{"compound": "MgZnBe2Se4", "space_group": "I-4", "method": "r²SCANh", "calculated minimum direct band gap [eV]": 3.75, "mass density [g/cm3]": 4.28, "signed distance to the hull of all other phases (positive above) [meV atom⁻¹]": 33}
{"compound": "Na₂Cd₂O₃", "space_group": "I4₁md", "method": "DFT-r2SCAN", "mass density [g/cm3]": 4.94, "signed distance to the hull of all other phases (positive above) [meV atom⁻¹]": -6, "crystal binding energy relative to isolated atoms [eV atom⁻¹]": 3.16}
{"compound": "TlPrHgTe₃", "space_group": "R3m", "method": "DFT-HSE06", "remark": "4f levels left out", "calculated minimum direct band gap [eV]": 1.17}
{"compound": "Ni₂GaAl", "space_group": "Fm3̄m", "method": "DFT-r2SCAN", "E_f [eV atom⁻¹]": -0.5}
{"compound": "LiFePd2", "space_group": "Fm-3m", "method": "DFT-r2SCAN", "V/N [A^3/atom]": 13}
{"compound": "LiNbNi₂As₂", "space_group": "R3m", "method": "DFT-r2SCAN", "E_f [eV atom⁻¹]": -0.6}
{"compound": "Tm₃Mg₅Ir₈", "space_group": "Pm3̄m", "method": "DFT-r2SCAN", "E_f [eV atom⁻¹]": -0.6}
{"compound": "NaCuF₄", "space_group": "P3̄", "method": "DFT-r2SCAN", "mass density [g/cm3]": 3.75, "signed distance to the hull of all other phases (positive above) [meV atom⁻¹]": 36, "crystal binding energy relative to isolated atoms [eV atom⁻¹]": 3.52}
{"compound": "CaTiMoO₅", "space_group": "Pmn2₁", "method": "DFT-r2SCAN", "net magnetization [μ_B/atom]": 0.0}
{"compound": "Be₃P₂", "space_group": "I4̄2d", "method": "diffusion Monte Carlo on cohesion (with LDA's fixed nodes)", "DMC atomization energy per atom [eV atom⁻¹]": 3.66}
{"compound": "KBaZn₂P₂", "space_group": "P6₃/mmc", "system": "NSP calculation", "method": "DFT-r2SCAN", "V/N [A^3/atom]": 24}
{"compound": "CaTi₂O₅", "space_group": "C2/m", "method": "DFT-r2SCAN", "mass density [g/cm3]": 3.95, "signed distance to the hull of all other phases (positive above) [meV atom⁻¹]": 33, "crystal binding energy relative to isolated atoms [eV atom⁻¹]": 6.58}
{"compound": "Tl3Ni2MnCl9", "space_group": "R-3m", "method": "r²SCAN+U+rVV10", "maximum local magnetic moment [μ_B]": 4.44, "magnetic polarization J [T]": 0.00, "energy gain of the FM state over the most stable alternative spin configuration [meV per magnetic atom]": -52}
{"compound": "YbHf₂Ta₃Ge₃", "space_group": "I4/mmm", "method": "the Hubbard-I limit (on PBEsol, with multiplets scaled to measurement)", "f-ion oxidation state (Hubbard-I)": 3, "energy to transfer an electron from the valence band to the f shell (Hubbard-I) [eV]": 0.3}
{"compound": "Sc₂GaC MAX phase", "method": "DFT-r2SCAN", "E_f [eV atom⁻¹]": -0.6}
{"compound": "Hf₂Ti₃S₂", "space_group": "C2/c", "method": "DFT-r2SCAN", "mass density [g/cm3]": 8.19, "signed distance to the hull of all other phases (positive above) [meV atom⁻¹]": 100, "crystal binding energy relative to isolated atoms [eV atom⁻¹]": 5.61, "N(EF) [per eV per atom]": 0.75}
{"compound": "HgNiO₂", "space_group": "R3̄m", "method": "r²SCAN+U", "shear elastic modulus [GPa]": 27, "Young's modulus (Y) [GPa]": 75}
{"compound": "Ti₂TaRu₂Rh", "space_group": "P3̄m1", "system": "NSP calculation", "method": "DFT-PBE", "E_f [eV atom⁻¹]": -0.6}
{"compound": "TiVNi₆", "space_group": "P6₃/mmc", "method": "DFT-r2SCAN", "V/N [A^3/atom]": 11}
{"compound": "CsK₂RuO₄", "space_group": "P1̄", "method": "DFT-r2SCAN", "mass density [g/cm3]": 4.15, "crystal binding energy relative to isolated atoms [eV atom⁻¹]": 3.98}
{"compound": "CuNbBr₄Cl₂", "space_group": "P1", "method": "r²SCAN+D4", "E_f [eV atom⁻¹]": -1.0}
{"compound": "chalcopyrite MgSiP₂", "system": "start: r²SCAN", "expt.": "band gap = 2.03 eV (chalcopyrite)", "method": "G0W0 from r²SCAN", "minimum direct band gap Eg (G0W0 on r2SCAN) [eV]": 2.34, "difference between the direct and fundamental band gaps (G0W0 from r2SCAN) [eV]": 0.00}
{"compound": "Te₆ICl₂", "space_group": "Cm", "method": "r²SCAN+rVV10", "signed distance to the hull of all other phases (positive above) [meV atom⁻¹]": 23}
{"compound": "ferroelectric KH₂AsO₄", "method": "DFT-r2SCAN", "net magnetization [μ_B/atom]": 0.0}
{"compound": "Heusler Rh2ZrSn", "space_group": "Fm-3m", "method": "DFT-PBE", "net magnetization [μ_B/atom]": 0.0}
{"compound": "Cs₂TlSrBr₅", "space_group": "P2₁", "method": "DFT-r2SCAN", "mass density [g/cm3]": 4.55, "signed distance to the hull of all other phases (positive above) [meV atom⁻¹]": 11, "crystal binding energy relative to isolated atoms [eV atom⁻¹]": 3.26}
{"compound": "Nb6SiB3", "space_group": "Amm2", "method": "DFT-PBE", "mass density [g/cm3]": 7.56, "signed distance to the hull of all other phases (positive above) [meV atom⁻¹]": 59, "crystal binding energy relative to isolated atoms [eV atom⁻¹]": 7.16, "N(EF) [per eV per atom]": 0.33}
{"compound": "V₂O₅", "space_group": "Fdd2", "expt.": "V2O5 (Pmmn): smallest direct gap = 2.3 eV (powder, diffuse reflectance)", "method": "DFT-r2SCAN", "calculated minimum direct band gap [eV]": 3.07}
{"compound": "Ir₂S₂BrCl", "space_group": "Pmm2", "method": "r²SCAN+rVV10", "V/N [A^3/atom]": 21}
{"compound": "Cs₃Pb₂F₉", "space_group": "R3m", "method": "r²SCAN+rVV10", "mass density [g/cm3]": 5.74, "signed distance to the hull of all other phases (positive above) [meV atom⁻¹]": 31, "crystal binding energy relative to isolated atoms [eV atom⁻¹]": 3.87}
{"compound": "RbCuH₂", "space_group": "Fd3̄m", "method": "DFT-r2SCAN", "V/N [A^3/atom]": 15}
{"compound": "Cs₂Cu₃O₄", "space_group": "R3̄m", "method": "DFT-r2SCAN", "E_f [eV atom⁻¹]": -1.0}